At the HISS level, RuIrNi2Al4 (R-3m) shows a calculated Eg of 0.0 eV.

At the PBEsol level, the (100) surface plane of monoclinic Pt₄Cu₃Al (C2/m, #12) (t_film = 3.9 Å) shows a calculated Eg of 0.0 eV.

At the r²SCAN level, the (112̄0) surface plane of trigonal B₃P₂As (P3m1, #156) (t_film = 4.9 Å) shows a calculated Eg of 0.0 eV.

According to PBEsol, the (010) surface plane of orthorhombic V₂Rh₃ (Immm, #71) (t_film = 7.1 Å) has a calculated Eg of 0.0 eV.

At the HSE06 level, a (110) film of Ta2W (about 9 Å thick ({611} on the underlying cubic axes), with Mo for the outermost W) shows a calculated Eg of 0.0 eV.

At the r²SCAN level, the (10-10) surface of Pt2Ga2Al (P-3m1) (11.0 Å film) shows a calculated Eg of 0.0 eV.

According to HISS, a (110) film of TiMnIrZn (about 8 Å thick, with Ta for the outermost Ti) has a calculated Eg of 0.0 eV.

According to PBEsol, orthorhombic Cu₂ZnSnSe₄ (Fmm2, #42) has a calculated Eg of 0.0 eV. When Cu2ZnSnSe4 (tetragonal (kesterite or stannite), I-4) is measured, the band gap is 0.93 eV (300 K, spectroscopic ellipsometry).

According to HSE06, the (100) surface of CaPtSiGe2 (I4mm) (8.7 Å film) has a calculated Eg of 0.0 eV.

At the HSEsol level, the (110) surface plane of thortveitite-type Sc₂Ge₂O₇ (t_film = 5.1 Å) shows a calculated Eg of 5.5 eV.

At the HSE06 level, the (110) surface of SrSbS2I (P21/m) (16.8 Å film) (remark: doubtful: the cells may differ in a second way, such as a distortion that only some of them made, so their differences needn't come from the stated change) shows a calculated Eg of 2.6 eV.

At the MS1 level, the (100) surface of BaLaAu4 (I-4m2) (8.4 Å film) shows a calculated Eg of 0.0 eV.